Calculated properties

K2B12H12 (potassium dodecahydro-closo-dodecaborate) (Fm-3) was studied in evGW0 from r²SCAN, where its least direct gap by evGW0 equals 8.47 eV.
Within evGW0 from PBE, As2 Ca1 Zn2 (P-3m1) is found to have a least direct gap by evGW0 of 1.42 eV.
Within evGW0 from r²SCAN, K2Se3 (potassium triselenide) (Cmc21) is found to have a least direct gap by evGW0 of 2.27 eV.
In experiments on CsSnCl3 (Pm-3m), the band gap is 2.83 eV (cubic perovskite, powder, 300 K, UV-visible diffuse reflectance). cubic cesium tin chloride was studied in evGW0 from PBE, where its least direct gap by evGW0 equals 1.82 eV.
Na2O2 (P-62m) was studied in evGW0 from r²SCAN, where its least direct gap by evGW0 equals 7.05 eV.
Na4BaP2 (R-3m) was studied in evGW0 from r²SCAN, where its least direct gap by evGW0 equals 2.09 eV.
Within evGW0 from r²SCAN, Br9 Rb7 (P2/m) is found to have a least direct gap by evGW0 of 5.47 eV.
ordered Mg0.5Zn0.5SiP2 (Pc) was studied in evGW0 from PBE, where its least direct gap by evGW0 equals 2.55 eV.
Within evGW0 from r²SCAN, Na3P (sodium phosphide) (Fm-3m) is found to have a least direct gap by evGW0 of 2.07 eV.
MgSO4 (magnesium sulfate) (P3121) was studied in evGW0 from r²SCAN, where its least direct gap by evGW0 equals 10.15 eV.
ordered KCd0.5Zn0.5P (Ibam) was studied in evGW0 from PBE, where its least direct gap by evGW0 equals 1.58 eV.
Within evGW0 from r²SCAN, Bi1 Cd1 Cl1 S2 (Pnma) is found to have a least direct gap by evGW0 of 3.14 eV.
Ca1 H6 O13 S3 (R3c) was studied in evGW0 from r²SCAN, where its least direct gap by evGW0 equals 10.15 eV.
Within evGW0 from r²SCAN, Ba2 O8 Si2 Ti1 (P4bm) is found to have a least direct gap by evGW0 of 7.53 eV.
Al1 Li6 P3 (Cm) was studied in evGW0 from PBE, where its least direct gap by evGW0 equals 2.37 eV.
Within evGW0 from PBE, Ca1 H5 Mg1 Rh1 (P4/nmm) is found to have a least direct gap by evGW0 of 2.12 eV.